At the Tersoff (force field) level, GeSi$_{3}$ (Cmcm) shows a volume of 20.6 Å³/atom. At the DFT (PBEsol) level, TaFeO$_{2}$Se$_{2}$ (P2/m) (+1.5% axial strain in the [001] direction) shows a volume of 15.7 Å³/atom. According to GFN1-xTB (tight binding), fluorite-type CoSi2 (Fm-3m) (-1.6% biaxial strain in the (001) plane) has a volume of 13.6 Å³/atom. Measurements on unstrained CoSi2 (Fm-3m) find a volume of 12.87 Å³/atom (diffraction). At the SCAN level, Nb (Im-3m) shows a volume of 17.8 Å³/atom. Experimentally, it has a volume of 17.98 Å³/atom (diffraction). At the PBE+U level, EuFe4B4 (P42/n) shows a volume of 10.6 Å³/atom. At the MACE-MPA-0 (machine-learned potential) level, Sn$_{2}$Cu$_{3}$Ni$_{3}$ (Pmm2) (under biaxial strain of -1% in the (001) plane) shows a volume of 13.5 Å³/atom. At the DFT (PBE) level, Mn$_{2}$Ti$_{6}$BC$_{4}$ (R$\bar{3}$m) shows a volume of 12.1 Å³/atom. According to r2SCAN+rVV10, CrO$_{3}$ (Ama2) (under biaxial strain of -3.6% in the (001) plane) has a volume of 13.1 Å³/atom. In experiments on unstrained CrO3 (Ama2), the volume is 14.71 Å³/atom (diffraction). According to PET-MAD-S 1.6 (machine-learned potential), Mg6S5Se (P3m1) has a volume of 23.3 Å³/atom. At the PET-OMat-S (machine-learned potential) level, S$_{2}$MoO$_{9}$ (Cmmm) shows a volume of 11.7 Å³/atom. At the LAK level, SnTiSr$_{2}$O$_{6}$ (P4/mmm) (P = 4 GPa) shows a volume of 12.7 Å³/atom. At the DFT (PBEsol) level, NbV$_{2}$TiO$_{8}$ (Pm) (under biaxial strain of +1% in the (010) plane) shows a volume of 17.0 Å³/atom.